Calculations on cubic WNb in Pm3̄m with PBEsol yield an electrical resistivity at 300 K of 4 μΩ·cm. With AM05+SOC, we obtain for B2 MgLa (under uniaxial strain of +1% in the [001] direction) an electronic DOS in a window of about ±0.2 eV centered on the Fermi energy of 0.999 states/eV per atom and a Fermi velocity averaged over the Fermi surface of 3.644 10⁵ m/s. Calculations on tetragonal TiTaSi₂ in P4/mmm (constrained to the TiTaAl₂ lattice) with r2SCAN yield a mean distance to the closest neighbouring atom of 2.822 Å and an average distance from the Si site to its 12 nearest neighbors of 2.848 Å. Calculations on trigonal InAl₂P₂Sb in P3m1 (constrained to the InAl₂P₂As lattice) with HSEsol yield a calculated VBM–CBM gap of 0.0 eV. Calculations on defect chalcopyrite CdGa2S4 in I-4 with PBEsol (remark: without LO-TO splitting) yield a highest-frequency Γ mode without LO–TO splitting of 359 1/cm. In the lab, it shows a highest zone-centre phonon of 367 cm⁻¹ (infrared reflectivity). With PBEsol, we obtain for tetragonal TaW₂ in I4/mmm an elastic constant C13 of 190.2 GPa, an elastic constant C33 of 455.5 GPa, an elastic constant C44 of 122.0 GPa, a polarization-averaged intraband plasma energy of 6.916 eV, a ħω_p,ab of 7.102 eV and a c-axis unscreened plasma energy of 6.530 eV. Calculations on cubic TiCuAl in F4̄3m with PBEsol yield a mean atomic volume of 16 Å³ per atom. With HSE06@PBE, we obtain for ZnSiN2 in R3m a calculated E_g (direct) of 2.166 eV. Calculations on tetragonal MgF₂ (under 2 GPa pressure) with PBEsol yield a conduction-band effective mass of 0.52 m_e. With PET-OMat-S (machine-learned potential), we obtain for ZnSe (under uniaxial strain of +1% in the [001] direction) a strain energy per atom of 0.363 meV per atom and a uniaxial stress (tension positive) of 0.492 GPa. Calculations on B2 YZn (under uniaxial strain of -3% in the [001] direction) with MACE-MPA-0 (machine-learned potential) yield a mean atomic volume of 23 Å³ per atom. When unstrained YZn (Pm-3m) is measured, the volume is 22.90 Å³/atom (diffraction). Calculations on elpasolite Cs₂AgSbCl₆ (under 4 GPa pressure) with PW91 yield a conduction-band effective mass of 0.35 m_e.